When a two-dimensional crystal of MoPtSe<sub>4</sub> is calculated with LDA+SOC, the workfunction is 4.98 eV.

When hexagonal ordered Sn<sub>0.5</sub>Si<sub>0.5</sub>C (P6<sub>3</sub>mc) (uniaxial strain ∥ [11-20]: -0.75%) is calculated with SevenNet-l3i5 (machine-learned potential), the energy relative to the unstrained structure is 0.533 meV atom⁻¹ and the applied uniaxial stress (σ > 0 for tension) is -1.726 GPa.

We ran PET-OMAD-S (machine-learned potential) on monoclinic MoVNbSc (Pm) (+2.25% axial strain along [100] at fixed cross-section) and found that its energy relative to the unstrained structure is 4.312 meV atom⁻¹ and its applied uniaxial stress (σ > 0 for tension) is 3.671 GPa.

When tetragonal Ga<sub>3</sub>P<sub>2</sub>Bi (I-4m2) is calculated with HSE06, the calculated band gap is 0.22 eV.

When trigonal HfVSSe<sub>3</sub> (P3m1) is calculated with r2SCAN+rVV10, the magnetic moment per atom is 0.18 μ_B/atom.

We ran PBEsol on tetragonal Al<sub>3</sub>Ga<sub>2</sub>In<sub>2</sub>P<sub>7</sub> (I-4m2) (-3% axial strain along [001] at fixed cross-section) and found that its mean nearest-neighbour (NN) spacing is 2.370 Å, its shortest P–neighbor distance in the first coordination shell is 2.346 Å and its maximum first-shell bond length around phosphorus is 2.491 Å.

When monoclinic ordered Sn<sub>0.5</sub>Si<sub>1.5</sub>GeC (Cm) (+1% equibiaxial strain in (010)) is calculated with GFN1-xTB (tight binding), the mean atomic volume is 16.3 Å³ per atom.

We ran PET-OMAD-S (machine-learned potential) on GeSn5N8 (F-43m) and found that its mean atomic volume is 12.6 Å³ per atom.

When gray elemental selenium is calculated with GLLB-SC, the conduction-band effective mass is 0.23 mₑ.

Measurements on unstrained MgAl2O4 (Fd-3m) find a volume of 9.45 Å³/atom (diffraction). We ran PBEsol on normal spinel magnesium aluminium oxide (-1% equibiaxial strain in (001)) and found that its mean atomic volume is 9.4 Å³ per atom.

In experiments on Mn2P (P-62m), a = 6.09 Å (Fe2P type (C22), X-ray diffraction) and the density is 6.32 g/cm³ (Fe2P type). We ran PBE on hexagonal dimanganese phosphide (P-62m) and found that its cell length a is 6.073 Å, its unit-cell edge length c is 3.257 Å, its crystal density is 6.744 g/cm3 and its mean nearest-neighbour (NN) spacing is 2.320 Å.

When CsNiCl3 (P63/mmc) is calculated with r2SCAN (remark: doubtful: it includes the strain energy of another functional's geometry), the heat of formation is -1.60 eV/atom.

We ran PBEsol on a sheet of AsSbSeTe2 and found that its ionization potential (IP) is 4.95 eV.

In experiments on MnAs (P63/mmc), the saturation moment per atom is 1.7 μB (NiAs type, extrapolated to 0 K, magnetization). When α-MnAs (P63/mmc) is calculated with PBE, the magnetic moment per atom is 1.45 μ_B/atom.

When BiYO2Te (I4mm) (+2.4% uniaxial strain along [100], other dimensions held) is calculated with PBE+D3(BJ), the mean nearest-neighbour (NN) spacing is 2.506 Å, the shortest Te–neighbor distance in the first coordination shell is 3.413 Å and the maximum first-shell bond length around tellurium is 4.313 Å.

When sillimanite (Al<sub>2</sub>SiO<sub>5</sub>) (+1.6% equibiaxial strain in (100)) is calculated with rigid-ion Morse (force field), the energy relative to the unstrained structure is 5.012 meV atom⁻¹ and the average in-plane normal stress (+ tensile, − compressive) is 4.926 GPa.

When Cu3Ti-type SnCu<sub>3</sub> (uniaxial strain ∥ [001]: -2%) is calculated with PBEsol, the electronic DOS in a window of about ±0.2 eV centered on the Fermi energy is 0.262 states/eV per atom, the energy relative to the unstrained structure is 1.791 meV atom⁻¹ and the applied uniaxial stress (σ > 0 for tension) is -1.773 GPa.

We ran PW91 on rhombohedral bismuth oxysulphide (R3m) (remark: doubtful: it includes the strain energy of another functional's geometry) and found that its heat of formation is -0.73 eV/atom.

When willemite-II trisilicon tetranitride (I-43d) (uniaxial strain ∥ [111]: -1%) is calculated with PET-OMAD-S (machine-learned potential), the energy relative to the unstrained structure is 1.416 meV atom⁻¹ and the applied uniaxial stress (σ > 0 for tension) is -4.767 GPa.

When orthorhombic Sb<sub>2</sub>S (Cmce) (under 4 GPa) is calculated with PBEsol, the electronic DOS in a window of about ±0.4 eV centered on the Fermi energy is 0.459 states/eV per atom.

We ran rSCAN on a two-dimensional crystal of germanium(II) sulfide (remark: doubtful: it relaxed to a cell whose proportions differ from the given one's by over 8%) and found that its electron affinity χ is 3.40 eV.

When orthorhombic ordered Hf<sub>0.25</sub>Zr<sub>0.25</sub>Ti<sub>0.5</sub>Si<sub>2</sub> (Amm2) is calculated with r2SCAN+SOC, the electronic DOS in a window of about ±0.4 eV centered on the Fermi energy is 0.243 states/eV per atom.

In the lab, BaMn2As2 (tetragonal ThCr2Si2-type, I4/mmm) shows a = 4.169, c = 13.473 Å (single crystal, 293 K, single-crystal x-ray diffraction). We ran PBE on tetragonal barium manganese arsenide (I4/mmm) (non-spin-polarized) and found that its cell length a is 3.883 Å, its unit-cell edge length c is 13.28 Å, its crystal density is 6.587 g/cm3 and its mean nearest-neighbour (NN) spacing is 2.568 Å.

In the lab, MoCaSr2O6 (P21/c) at ambient pressure shows a volume of 13.79 Å³/atom (diffraction). We ran CHGNet 0.3.0 (machine-learned potential) on cubic MoCaSr<sub>2</sub>O<sub>6</sub> (Fm-3m) (under 2 GPa) and found that its mean atomic volume is 14.3 Å³ per atom.

We ran PBEsol on trigonal Al<sub>2</sub>GaAs<sub>3</sub> (P3m1) (+0.5% equibiaxial strain in (0001)) and found that its mean atomic volume is 23.0 Å³ per atom.

When hexagonal ordered Ge<sub>1.5</sub>Sn<sub>1.5</sub>N<sub>4</sub> (P-6) (under 10 GPa) is calculated with HSEsol, the calculated direct band gap is 2.126 eV.

We ran PBEsol on W5GeSi9 (Imm2) and found that its cell length a is 3.216 Å, its b is 16.10 Å, its unit-cell edge length c is 7.861 Å, its crystal density is 10.16 g/cm3, its mean nearest-neighbour (NN) spacing is 2.594 Å and its shortest W–neighbor distance in the first coordination shell is 2.590 Å.

Measurements on LaAlO3 (phase not stated) find a static permittivity of 24.2 (single crystal, 77 K). We ran PBEsol on trigonal lanthanum aluminium oxide (P3m1) and found that its static relative permittivity is 24.0.

When monoclinic Hf<sub>3</sub>Si<sub>3</sub>N<sub>8</sub> (Pm) is calculated with PET-OMat-S (machine-learned potential), the wavenumber of the lowest-lying optical phonon at the Brillouin zone centre (negative if imaginary) is -133.2 cm⁻¹.

As measured, unstrained IrMo (Pmma) has a band gap of 0 eV (a metal, no gap). When rhombohedral IrMo (R-3m) ((0001) biaxial strain, ε<sub>∥</sub> = +4.5%, ε<sub>⊥</sub> = 0) is calculated with PBE+SOC, the calculated band gap is 0.00 eV.

We ran PBEsol+D3(BJ) on monoclinic ordered InP<sub>0.2</sub>As<sub>0.8</sub> (Cm) (remark: doubtful: it includes the strain energy of another functional's geometry) and found that its heat of formation is -0.13 eV/atom.

We ran PET-OMat-S (machine-learned potential) on Co2OS (P-6m2) (remark: doubtful: the cell is unstable against strain in DFT) and found that its Hill shear modulus is 23.89 GPa, its Young's modulus E in the Hill approximation is 65.94 GPa, its elastic constant C<sub>11</sub> is 148.6 GPa, its elastic constant C<sub>12</sub> is 69.99 GPa, its elastic constant C<sub>13</sub> is 46.49 GPa and its elastic constant C<sub>33</sub> is 205.6 GPa.